Simulation summary

K₂O₃Te in P3̄, #147 was studied in SCAN, where its CBM effective mass equals 1.14 m0.

NbP₂Ta in Pc, #7 was studied in r2SCAN, where its calculated maximum bandgap in the neighbourhood of the Fermi energy equals 0.346 eV.

Within PBEsol, Cu3Au-type Ni₃Pt(1 1 1) surface (6.2 Å film) is found to have a surface formation energy of 2.12 J/m².

Within PBE, O₂PbSn in R3m, #160 is found to have a mean atomic volume of 19.1 Å3/atom.

A free-standing 2D crystal of S₂Sn was studied in PBE+D3(BJ), where its electron affinity equals 5.23 eV.

A neutral vacant P site (VP) in B₄P₃Sb in P4̄3m, #215 (32-atom cell) was studied in PBE, where its average nearest-neighbor outward relaxation at the defect site equals 0.171 Å and its greatest distance moved by any host atom equals 0.232 Å.

Al₃GaInSb₅ in Cm, #8 was studied in r2SCAN (remark: doubtful), where its CBM effective mass equals 0.17 m0.

A free-standing 2D crystal of S₂W in P6₃/mmc, #194 (1 layer) was studied in RPBE, where its electron affinity equals 3.51 eV. As measured, S2W (R3m) has an electron affinity of 3.62 eV (film, 1 layer, inverse photoemission with UPS).

Within r2SCAN, BeS₂SeZn₂ in P3m1, #156 is found to have a lattice parameter along the a axis of 3.756 Å, a c of 9.270 Å, a crystallographic density Dx of 4.147 g/cc, an average nearest-neighbor distance of 2.271 Å and a shortest interatomic distance of 2.221 Å.

RuNiGe4 in R-3m was studied in PET-OMat-S (machine-learned potential), where its mean atomic volume equals 16.6 Å3/atom.

CeFe₂Si₂(1 0 1) surface in I4/mmm, #139 (7.3 Å film) was studied in LDA (remark: doubtful), where its WF equals 4.41 eV.

Within r2SCAN+D3(BJ), a neutral Ge-on-Mg antisite in MgGeN2 in P3m1 (36-atom cell) (remark: doubtful) is found to have a cell spin magnetic moment of 0.001 μB.